Formula; Space group; Theory; Remark; Net magnetic moment [μB/atom]; measured
tetragonal CrGeO₄; I4₁md; r²SCAN; -; 0.3; -
C15 LaOs2; Fd-3m; PBE; -; 0.0; -
rhombohedral Sc₂AlC₂Cl; R3m; r²SCAN+rVV10; -; 0.0; -
TlAlF4; I4/mcm; r²SCAN+rVV10; -; 0.0; -
ZnMnRhO4; Imma; r²SCAN; -; 0.0; -
2H-CuFeO₂; P6₃/mmc; r²SCAN; -; 0.0; CuFeO2 (delafossite, rhombohedral, R-3m): saturation moment per atom = 1.25 μB (powder, in a saturating field, 8 K, pulsed-field magnetization)
orthorhombic NaCuS; Pnma; HSEsol; -; 0.0; -
HgCdPCl2; C2/m; r²SCAN; -; 0.0; -
tetragonal SmMnCoSi₂; I-4m2; r²SCAN; 4f moments left out; 0.0; -
LaZrSe2; R-3m; r²SCAN; -; 0.0; -
monoclinic Ba₂NdFeO₅; P2₁/m; r²SCAN+U; 4f moments left out; 0.0; -
rhombohedral K₃GaF₄; R3m; r²SCAN+rVV10; -; 0.0; -
tetragonal Y₂MnCoSi₂; P4/nmm; r²SCAN; -; 0.0; -
monoclinic RbSeBr₃; P2₁/m; r²SCAN+rVV10; -; 0.0; -
trigonal Li₂TcCl₆; P-31c; r²SCAN; -; 0.0; -
CePd6Bi; I4mm; r²SCAN; -; 0.0; -
orthorhombic KAu₂Bi; Pmmn; r²SCAN; -; 0.0; -
orthorhombic RbPO₃; Cmc2₁; HSE06; -; 0.0; -
rhombohedral BiBO₃; R-3c; r²SCAN; -; 0.0; -
Mg(BF4)I; P42/mbc; r²SCAN; -; 0.0; -
monoclinic La₂WO₆; C2/c; PBE; -; 0.0; -
CsBa2InPa2O9; P3m1; r²SCAN; -; 0.0; -
ThSiO4; I41/a; HSE06; -; 0.0; -
cubic SbOF₃; I-43m; r²SCAN+D4; -; 0.0; -